DFT results

When substitutional Cd on the Mg site (Cd_{Mg}) in MgSiO3 post-perovskite (substitution level 1/6) is calculated with mTASK, the theoretical width of the largest electronic gap close to EF is 6.696 eV and the theoretical ε(lowest unoccupied) − ε(highest occupied) is 6.696 eV. In the lab, undoped MgSiO3 (enstatite, Pbca) shows a band gap of 8.8 eV (300 K, normal-incidence specular reflectance).
When ordered Hg0.25Zn0.75S [R3m, #160] is calculated with B3LYP, the theoretical width of the largest electronic gap close to EF is 1.679 eV and the theoretical ε(lowest unoccupied) − ε(highest occupied) is 1.679 eV.
We ran mTASK on substitutional Co on the Rh site (Co_{Rh}) in RhInF6 [R-3, #148] (substitution level 1/4) and found that its theoretical width of the largest electronic gap close to EF is 1.639 eV and its theoretical ε(lowest unoccupied) − ε(highest occupied) is 0.000 eV.
We ran MS0 on Ir substituting for Ge in Zr3GeO8 [I-42m] (1 in 4) and found that its theoretical width of the largest electronic gap close to EF is 1.097 eV and its theoretical ε(lowest unoccupied) − ε(highest occupied) is 1.097 eV.
When a neutral Tl vacancy (V_{Tl}) (14-fold site) in FeTl3Cl5 [Fmmm, #69] (36-atom supercell) is calculated with HSE06 (remark: doubtful), the theoretical width of the largest electronic gap close to EF is 2.341 eV.
We ran HSE06 on Ga7P6As [Cm, #8] and found that its theoretical width of the largest electronic gap close to EF is 2.186 eV and its theoretical ε(lowest unoccupied) − ε(highest occupied) is 2.186 eV.
When Ge substituting for Ta (site 1 of 2) in BiTaO4 [P-1] (1 in 4) is calculated with HISS, the theoretical width of the largest electronic gap close to EF is 3.437 eV, the theoretical ε(lowest unoccupied) − ε(highest occupied) is 1.287 eV, the total spin magnetic moment of the cell is 1 Bohr magnetons and the maximum site-projected spin moment is 0.314 Bohr magnetons. Experiment gives undoped BiTaO4 (P-1) a band gap of 2.77 eV (powder, UV-visible diffuse reflectance).
We ran TASK on LiNbO3-type TaLiO3 and found that its theoretical width of the largest electronic gap close to EF is 4.932 eV and its theoretical ε(lowest unoccupied) − ε(highest occupied) is 4.932 eV. Measurements on it find a band gap of 4.8 eV (powder, UV-vis diffuse reflectance).
When a neutral Cu-on-Si antisite defect (Cu_{Si}) (site 1 of 2) in GaCuSi2O6 [R3, #146] (40-atom supercell) is calculated with DD-PBE0, the theoretical width of the largest electronic gap close to EF is 2.052 eV, the total spin magnetic moment of the cell is 3 Bohr magnetons and the maximum site-projected spin moment is 0.662 Bohr magnetons.
We ran WC on Li2O [Fm-3m, #225] and found that its theoretical width of the largest electronic gap close to EF is 4.911 eV and its theoretical ε(lowest unoccupied) − ε(highest occupied) is 4.911 eV. Experiment gives Li2O (Fm-3m) a band gap of 8.0 eV.
We ran r²SCAN on a neutral Zn vacancy (V_{Zn}) (site 3 of 3) in Zn5Mg2O7 [Imm2, #44] (28-atom supercell) and found that its theoretical width of the largest electronic gap close to EF is 1.542 eV and its theoretical ε(lowest unoccupied) − ε(highest occupied) is 0.000 eV.
When a neutral Pd vacancy (V_{Pd}) in PdRaO3 [P63mc, #186] (30-atom supercell) is calculated with HSE06, the theoretical width of the largest electronic gap close to EF is 1.726 eV, the theoretical ε(lowest unoccupied) − ε(highest occupied) is 0.000 eV, the total spin magnetic moment of the cell is 4 Bohr magnetons and the maximum site-projected spin moment is 0.496 Bohr magnetons.
We ran HISS on HP-Bi2O3 [P31c, #159] and found that its theoretical width of the largest electronic gap close to EF is 3.291 eV and its theoretical ε(lowest unoccupied) − ε(highest occupied) is 3.291 eV. In experiments on Bi2O3 (phase not stated), the band gap is 2.8 eV (300 K, direct).
We ran PBEsol on a neutral Te vacancy (site 1 of 6) in a sheet of BiIn2SbTe6 (20-atom cell) and found that its theoretical width of the largest electronic gap close to EF is 0.368 eV and its theoretical ε(lowest unoccupied) − ε(highest occupied) is 0.368 eV.
When substitutional Ga on the Be site (Ga_{Be}) in CuBeCsS2 [Cmme, #67] (substitution level 1/8) is calculated with r²SCAN, the theoretical width of the largest electronic gap close to EF is 1.825 eV and the theoretical ε(lowest unoccupied) − ε(highest occupied) is 0.000 eV.
We ran PBEsol on substitutional Ag on the Cu site (Ag_{Cu}) in CuYO3 [Pbcm, #57] (substitution level 1/8) and found that its theoretical width of the largest electronic gap close to EF is 1.066 eV and its theoretical ε(lowest unoccupied) − ε(highest occupied) is 1.066 eV.
We ran PBE0 on Bi substituting for Ge in CaTiGeO5 [C2/c] (1 in 4) (remark: doubtful) and found that its theoretical width of the largest electronic gap close to EF is 2.151 eV.
We ran HISS on substitutional Ge on the Si site (Ge_{Si}) (site 1 of 6) in PtSi3As2 [P1, #1] (substitution level 1/18) (remark: doubtful: the cell isn't fully relaxed) and found that its theoretical width of the largest electronic gap close to EF is 1.078 eV and its theoretical ε(lowest unoccupied) − ε(highest occupied) is 1.078 eV.
When SnHf4S3Se7 [P3m1, #156] is calculated with r2SCAN+D3(BJ), the theoretical width of the largest electronic gap close to EF is 0.571 eV and the theoretical ε(lowest unoccupied) − ε(highest occupied) is 0.571 eV.
We ran HSE06 on substitutional La on the Sr site (La_{Sr}) in AuFeSr2O6 [R-3, #148] (substitution level 1/6) (remark: not the ground state) and found that its theoretical width of the largest electronic gap close to EF is 0.851 eV, its theoretical ε(lowest unoccupied) − ε(highest occupied) is 0.000 eV, its total spin magnetic moment of the cell is 14 Bohr magnetons and its maximum site-projected spin moment is 4.036 Bohr magnetons.
We ran DD-r2SCANH on substitutional P on the As site (P_{As}) in B3As2Sb [I-4m2, #119] (substitution level 1/10) and found that its theoretical width of the largest electronic gap close to EF is 1.413 eV and its theoretical ε(lowest unoccupied) − ε(highest occupied) is 1.413 eV.
When substitutional Nb on the Zr site (Nb_{Zr}) in ZrSe2Br2 [C2/m, #12] (substitution level 1/10) is calculated with HISS, the theoretical width of the largest electronic gap close to EF is 2.335 eV, the theoretical ε(lowest unoccupied) − ε(highest occupied) is 2.335 eV, the total spin magnetic moment of the cell is 1 Bohr magnetons and the maximum site-projected spin moment is 0.773 Bohr magnetons.
We ran r²SCAN on Zn3Be2S3Se2 [R3m, #160] and found that its theoretical width of the largest electronic gap close to EF is 2.604 eV and its theoretical ε(lowest unoccupied) − ε(highest occupied) is 2.604 eV.
When In2CdS2Se2 [C2, #5] is calculated with PBEsol+D3(BJ), the theoretical width of the largest electronic gap close to EF is 1.218 eV and the theoretical ε(lowest unoccupied) − ε(highest occupied) is 1.218 eV. Experiment gives In2CdS2Se2 (phase not stated) a band gap of 1.95 eV (298 K).
We ran DD-RSH-CAM on Zn5HgMg2S8 [P3m1, #156] and found that its theoretical width of the largest electronic gap close to EF is 2.734 eV and its theoretical ε(lowest unoccupied) − ε(highest occupied) is 2.734 eV.
When substitutional Mg on the vanadium site (Mg_{V}) in α-V2O5 [Pmmn, #59] (substitution level 1/8) is calculated with DD-r2SCANH (remark: doubtful: the cell's symmetry or starting geometry may have kept it from a lower structure), the theoretical width of the largest electronic gap close to EF is 1.660 eV, the theoretical ε(lowest unoccupied) − ε(highest occupied) is 1.660 eV, the total spin magnetic moment of the cell is 3 Bohr magnetons and the maximum site-projected spin moment is 1.927 Bohr magnetons. Measurements on undoped V2O5 (Pmmn) find a band gap of 2.1 eV.
When a neutral O vacancy (V_{O}) (site 2 of 4) in LuYGe2O7 [C2, #5] (33-atom supercell) is calculated with DD-RSH-CAM, the theoretical width of the largest electronic gap close to EF is 5.928 eV and the theoretical ε(lowest unoccupied) − ε(highest occupied) is 5.928 eV.
We ran r²SCAN on substitutional Hf on the Sr site (Hf_{Sr}) in Al4SrO7 [C2/c, #15] (substitution level 1/4) (remark: doubtful: the moment doesn't fit the electron count, so bands are partly filled on this k-mesh) and found that its theoretical width of the largest electronic gap close to EF is 3.607 eV and its theoretical ε(lowest unoccupied) − ε(highest occupied) is 0.000 eV. Experiment gives Al4SrO7 (C2/c) an optical gap of 5.11 eV (powder, doped with 15% Dy3+, combustion synthesis, UV absorption).
When Rh substituting for Zn (site 2 of 2) in 4H-ZnS [P63mc] (1 in 16) is calculated with HSE06, the theoretical width of the largest electronic gap close to EF is 1.652 eV, the theoretical ε(lowest unoccupied) − ε(highest occupied) is 1.652 eV, the total spin magnetic moment of the cell is 3 Bohr magnetons and the maximum site-projected spin moment is 1.867 Bohr magnetons. As measured, undoped ZnS (4H, P63mc) has a band gap of 3.85 eV.
When substitutional Te on the As site (Te_{As}) (site 1 of 3) in ordered GaP0.125As0.875 [Fmm2, #42] (substitution level 1/21) is calculated with HSE06, the theoretical width of the largest electronic gap close to EF is 1.358 eV and the theoretical ε(lowest unoccupied) − ε(highest occupied) is 0.000 eV.
We ran HSE06 on substitutional Ru on the As site (Ru_{As}) in InAsS4 [I-4, #82] (substitution level 1/5) and found that its theoretical width of the largest electronic gap close to EF is 1.519 eV, its theoretical ε(lowest unoccupied) − ε(highest occupied) is 1.519 eV, its total spin magnetic moment of the cell is 1 Bohr magnetons and its maximum site-projected spin moment is 0.526 Bohr magnetons.
When substitutional Zn on the Al site (Zn_{Al}) (site 2 of 4) in Al4Ga3InP8 [R3m, #160] (substitution level 1/12) is calculated with HSE06, the theoretical width of the largest electronic gap close to EF is 1.903 eV and the theoretical ε(lowest unoccupied) − ε(highest occupied) is 0.000 eV.